First-principles data

When a sheet of BiSbSe2Te is calculated with r2SCAN, the lattice parameter along the a axis is 4.187 Å and the vertical distance between the top and bottom atoms is 7.193 Å.

We ran PBEsol on Ge_Si (next to 2 Co and 2 Ni) in orthorhombic Co3NiSi8 [Cmmm] (x_Ge = 3.12%) and found that its lattice parameter along the a axis is 7.537 Å, its lattice parameter b is 10.65 Å, its lattice constant c is 3.773 Å, its doped-site bond distance d_avg, averaged over the 4 nearest neighbours is 2.345 Å and its relative change in volume per atom is 0.480 %.

We ran PBEsol on tetragonal HfTiGa4 [I-4m2] and found that its lattice parameter along the a axis is 3.949 Å and its lattice constant c is 24.68 Å.

We ran r2SCAN on FeB-type HfSi [Pnma] and found that its lattice parameter along the a axis is 6.862 Å, its lattice parameter b is 3.770 Å, its lattice constant c is 5.221 Å, its calculated density is 10.16 g cm⁻³, its average nearest-neighbor distance ⟨dNN⟩ is 2.575 Å and its shortest nearest-neighbor distance is 2.451 Å. Measurements on HfSi (Pnma) find a = 6.889, b = 3.772, c = 5.223 Å (diffraction, on the paper's own axes) and a density of 10.28 g/cm³ (X-ray).

We ran PBEsol on Au_Co (next to 2 Co, 4 Fe and 6 Ni) in tetragonal Fe2Co3Ni3 [P-4m2] (1/12 substitution) and found that its lattice parameter along the a axis is 3.523 Å, its lattice constant c is 6.966 Å, its doped-site bond distance d_avg, averaged over the 12 nearest neighbours is 2.552 Å and its relative change in volume per atom is 2.153 %.

When monoclinic Ni2GeSi [P21] is calculated with PBE, the lattice parameter along the a axis is 4.659 Å, the lattice parameter b is 4.559 Å, the lattice constant c is 4.690 Å, the calculated density is 7.277 g cm⁻³, the average nearest-neighbor distance ⟨dNN⟩ is 2.377 Å and the angle between the a and c axes of the conventional cell is 91.90 °.

When IrO2 [P42/mnm] is calculated with PBE, the lattice parameter along the a axis is 4.540 Å and the lattice constant c is 3.190 Å. In experiments on IrO2 (P42/mnm), a = 4.505, c = 3.159 Å (diffraction).

We ran PBEsol on Cl_O (site 4 of 4) in orthorhombic zinc metasilicate (ZnSiO3) [Imm2] (1/18 substitution) and found that its lattice parameter along the a axis is 2.805 Å, its lattice parameter b is 10.88 Å, its lattice constant c is 6.159 Å, its doped-site bond distance d_avg, averaged over the 3 nearest neighbours is 2.121 Å and its relative change in volume per atom is 7.237 %.